DFT (PBEsol) predicts that Nb2O5 (P2/m) (uniaxially strained by -2% along [010]) has an electron band mass of 0.92 m_0. In experiments on Nb2O5 (α), the electron mass is 4 m_e (oxygen-deficient, n-type, Seebeck effect).
DFT-LDA predicts that ordered Al0.5In0.5GaO3 (R3) (remark: doubtful: it includes the strain energy of another functional's geometry) has an E_form of -2.33 eV/atom.
DFT (PBEsol) gives Nb2RuAg (P4/mmm) a calculated energy gap of 0.00 eV.
WC gives rock-salt SiC a density of states within about 0.2 eV of the Fermi energy of 0.143 states/eV per atom.
DFT (PBEsol) predicts that HfZrCN (P-6m2) has a DOS(EF) of 0.250 states/eV per atom.
PBE+D3(BJ) predicts that GaAl2B3N6 (Amm2) has a unit-cell parameter a of 6.276 angstrom, a b-axis lattice constant of 2.895 angstrom, a c-axis length of 15.03 angstrom, a mass per unit volume of 2.921 g cm⁻³, a ⟨dNN⟩ of 1.666 angstrom and a distance from boron to the closest atom in its first coordination shell of 1.666 angstrom.
DFT (PBE) predicts that ordered Hg0.5Zn0.5Ga2S4 (C2) (under 1.5 GPa) has a maximum first-shell S–neighbour separation r_max of 2.546 angstrom and a relative volume variation of -3.343 %.
HSE06 hybrid DFT gives LaTaO4 (P-4m2) a calculated energy gap of 3.53 eV.
DFT (PBEsol) predicts that Ni3TeO6 (R3) (-1% biaxial strain in the (0001) plane) has a highest spin magnetic moment among all atomic sites of 1.451 μ_B, a strain-induced change in total energy of 2.053 meV/atom and a mean in-plane stress (negative in compression) of -3.003 GPa. Experiment gives unstrained Ni3TeO6 (R3) an ordered moment of 1.93 μB (for Ni, 1.5 K, neutron powder diffraction).
r2SCAN meta-GGA gives A15 Mo3Ge a cell volume per atom of 15.0 Å³/atom.
DFT-LDA predicts that V3ReS4Se4 (P-6m2) has a density of states within about 0.4 eV of the Fermi energy of 0.699 states/eV per atom, a spin polarization around the Fermi energy of -3.41 % and a highest spin magnetic moment among all atomic sites of 0.538 μ_B.
PBE+D3 gives B3N2P (Imm2) (applied [001]–[100] shear of +4.5%) a strain-induced change in total energy of 13.39 meV/atom and a shear component of the stress tensor of 12.31 GPa.
rev-vdW-DF2 predicts that ordered Ge0.5Si2Sn0.5C2 (R3m) has a density of states within about 0.2 eV of the Fermi energy of 0.163 states/eV per atom.
DFT-LDA gives SnCl4 (P2/c) a calculated Eg (direct) of 2.110 eV.
DFT (PBEsol) predicts that Sr3SeTe2 (P-6m2) has an E_form of -1.77 eV/atom.
HSE06@PBE gives ordered Cd0.75Hg0.25Te (P-43m) ((001) in-plane biaxial strain of +2%) a calculated Eg (direct) of 1.015 eV. Measurements on Cd0.75Hg0.25Te (alloy, F-43m) find an optical gap of 1.15 eV (film, electrodeposited as x = 0.72, annealed at 300 C with Hg loss, optical absorption).